CaRu2O6 in P-31m by r²SCAN -> shear modulus (Hill average) 45.50 GPa, Young's modulus (Hill average) 119.8 GPa, elastic constant C11 242.5 GPa, elastic constant C12 144.1 GPa, elastic constant C13 65.38 GPa, elastic constant C33 98.65 GPa
MgIn2SeS3 in P1, +3.6% axial strain along [100] at fixed cross-section by r²SCAN -> static permittivity 8.2
ordered Cs0.5Rb0.5LiSnS2 in Cm by PBEsol (remark: without LO-TO splitting) -> top optical phonon 441 cm⁻¹
perovskite KTaO3, under uniaxial strain of -1.2% in the [001] direction by PBEsol (remark: without LO-TO splitting) -> top optical phonon 566 cm⁻¹ [experiment: unstrained KTaO3 (cubic perovskite, Pm-3m): highest zone-centre phonon = 838 cm⁻¹ (295 K, infrared reflectance)]
baddeleyite-type TiO2 in P21/c, +1.5% (001) biaxial strain by HSE06 (remark: without LO-TO splitting) -> top optical phonon 803 cm⁻¹ [experiment: unstrained TiO2 (rutile, P42/mnm): highest zone-centre phonon = 826 cm⁻¹ (B2g, highest Raman-active mode)]
scheelite-type YVO4 in I41/a, under uniaxial strain of -2% in the [001] direction by r²SCAN -> volume 11.7 Å³ per atom [experiment: unstrained YVO4 (I41/amd): volume = 13.28 Å³/atom (diffraction)]
Au4H4Se3S in Cm by HSE06+D3(BJ) -> volume 19.2 Å³ per atom
LiAl2 in Fm-3m by LDA -> density of states within about 0.2 eV of the Fermi level 0.361 states/eV per atom, mean Fermi velocity 11.07 10⁵ m/s
ordered Mg0.75Zn0.25Ge2 in R-3m by MACE-MPA-0 (machine-learned potential) -> bulk modulus 53 GPa
MgMoCl6 in R-3 by optB88-vdW -> energy of formation -1.50 eV per atom
LuZnPO in R-3m, -1.6% uniaxial strain along [1-100] by HSE06 -> theoretical band gap 1.65 eV
YSc2GaN4 in Pm, with the lattice vectors of YIn2GaN4 by HSE06 -> mean distance to the nearest neighbour 2.075 Å, mean distance from the Sc site to its 4 nearest neighbours 2.129 Å
In4Ga3Sb2As5 in R3m by PBEsol -> lowest optical phonon at the zone centre (negative if imaginary) 24.85 cm⁻¹, mean lattice thermal conductivity at 300 K 12.01 W/(m K), lattice thermal conductivity across the c axis at 300 K 13.28 W/(m K), lattice thermal conductivity along the c axis at 300 K 9.465 W/(m K), mean lattice thermal conductivity at 300 K with a single isotope of each element 12.08 W/(m K)
In2GaBP3Sb in Amm2 by r2SCAN0 -> volume 21.9 Å³ per atom
MgAg2SnS4 in P-42m by r2SCAN+D3(BJ)-ATM -> volume 23.6 Å³ per atom
TaFePtPd in I-4m2, -2% (001) biaxial strain by HSEsol -> volume 14.3 Å³ per atom
Ti3Mo3Ge2Si in P-62m by PBEsol -> resistivity at 300 K 104.5 μΩ cm
hexagonal CdTe, shear strain of +1.5% between the [11-20] and [1-100] directions by HSE06 -> mean distance to the nearest neighbour 2.838 Å, shortest distance from Cd to its first shell of neighbours 2.838 Å, longest distance from Cd to its first shell of neighbours 2.846 Å
Ba2SrO3 in Cmcm, at 4.5 GPa by HSE06 -> theoretical band gap 3.98 eV
CsKTe in P4/nmm by r2SCAN+D3(BJ) -> theoretical band gap 2.47 eV
Sr2Pt2In in Immm by r²SCAN -> density 8.956 g/cm³, mean distance to the nearest neighbour 2.951 Å, lattice constant a 4.521 Å, lattice constant b 5.941 Å, lattice constant c 9.391 Å, mean distance from the In site to its 4 nearest neighbours 2.756 Å
Co4PtNi in P6/mmm, 9 GPa by MS-B86bl -> net moment 1.46 μB per atom
Ti4C2SnP in P-6m2 by SCAN -> volume 13.7 Å³ per atom
K2NiF4-type Ca2SiO4 in I4/mmm, shear strain of +1.5% between the [001] and [100] directions by MACE-MPA-0 (machine-learned potential) -> lowest optical phonon at the zone centre (negative if imaginary) 181.1 cm⁻¹
KRbIn2As2O in Cm, +0.75% shear strain between [010] and [100] by HSE06 -> mean distance to the nearest neighbour 2.525 Å, shortest distance from K to its first shell of neighbours 2.945 Å, longest distance from K to its first shell of neighbours 2.946 Å
K2Ba2BiSb in P-4m2, -1.5% (100) biaxial strain by HSE06 -> theoretical band gap 1.47 eV
ordered Hg0.5Zn0.5Te in R3m by AM05 -> volume 31.6 Å³ per atom
FrGaO2 in I-42d, -2.4% (001) biaxial strain by HSE06 -> theoretical smallest direct gap 4.604 eV
CsKGeCl6 in F-43m by TM -> volume 26.8 Å³ per atom
LaInS2 in Amm2 by PET-OMAD-S (machine-learned potential) -> energy of formation -1.42 eV per atom
In4GaAl3As8 in I-4m2 by TASK -> hole mass (harmonic mean over directions) 0.193 m_e
GeTe2 in P-3m1 by WC (remark: without LO-TO splitting) -> top optical phonon 149 cm⁻¹